Simulation summary

Pd2Ca2Sb (No. 43) by DFT-r2SCAN → modulus of rigidity 24 GPa, Young's modulus E 65 GPa
ordered Cd0.75Zn0.25S (No. 215) by DFT-HSE06 → calculated smallest valence-to-conduction band separation at the same k-point 2.31 eV, theoretical density 4.59 g/cm³, energy relative to competing phases 13 meV atom⁻¹
Fe3Ga2 (R-3m) by DFT-r2SCAN → theoretical density 7.45 g/cm³, energy relative to competing phases 63 meV atom⁻¹, E_coh 3.99 eV atom⁻¹, N(EF) 0.47 per eV per atom
TaCuO3 (No. 167) by DFT-r2SCAN → enthalpy of formation -2.23 eV atom⁻¹
ordered TiGe0.25Si1.75 (No. 2) by DFT-r2SCAN → mean energy for a set of vacant lattice sites 0.76 eV
Sc3As2S (No. 71) by DFT-r2SCAN → bulk modulus B0 95 GPa
Er2SiI2 (No. 166) by HSE06+D3 (remark: 4f levels left out) → calculated VBM–CBM gap 0.29 eV
MoYB4 (No. 55) by G0W0 with the Wannier-Mott model (from r2SCAN) (remark: estimated for the indirect exciton, with the direct one at 0.50 eV, and with the binding by the Wannier-Mott model) → calculated G0W0+BSE optical gap 0.39 eV [observed: band gap = 0.28 eV (resistivity vs temperature)]
Cr5Si (No. 65), (001) slab, without spin polarization by DFT-r2SCAN → surface energy σ 3.12 J m⁻²
Ti3NbN4 (Pm-3m), dilute W solute by DFT-r2SCAN → E_sol(W) 0.58 eV, E_sol(W) at the solubility limit 0.58 eV, W solute misfit volume ΔV -1.7 Å^3
PdK6Ge2 (No. 166) by DFT-r2SCAN → atomic volume 35.5 A^3/atom
BaZrAs2O8 (No. 12), (001) slab by DFT-r2SCAN → surface energy σ 0.66 J m⁻²
ScPt2B (P6222) by DFT-r2SCAN → calculated VBM–CBM gap 0.00 eV
Yb2AlSi2 (P4/mbm) by DFT-r2SCAN → modulus of rigidity 64 GPa, Young's modulus E 150 GPa
Cu4Mg8Ca (No. 139) by r2SCAN+rVV10 → net magnetization 0.00 μ_B/atom
NbSe5 (No. 12), (10-1) slab by rev-vdW-DF2 → vacuum work function 5.09 eV
alpha-SrGeO3, Al_i by a hydrogen-like model (on r2SCAN's band mass) (remark: a hydrogen-like estimate) → EC − ED 0.10 eV
monoclinic Nb2SrO6 by DFT-r2SCAN → energy to create one oxygen vacancy on a crystal facet 5.68 eV
Ga6Co5 (No. 71) by DFT-PBEsol → modulus of rigidity 86 GPa, Young's modulus E 223 GPa
Sc6C3Se2 (C2/m) by DFT-r2SCAN → atomic volume 17.3 A^3/atom
Zn3Pd2Ca3 (No. 63), Vac_Zn^0, μ_Zn at the Zn-rich limit by DFT-r2SCAN → defect formation energy 0.91 eV
Ag2Th (No. 191) by DFT-r2SCAN → atomic volume 22.9 A^3/atom [observed: volume = 22.65 Å³/atom (diffraction)]
NaInW2O8 (P2/c) by DFT-r2SCAN → atomic volume 12.3 A^3/atom [observed: volume = 12.27 Å³/atom (diffraction)]
AlFe3C (No. 166), (11-20) slab by DFT-r2SCAN → surface energy σ 2.28 J m⁻²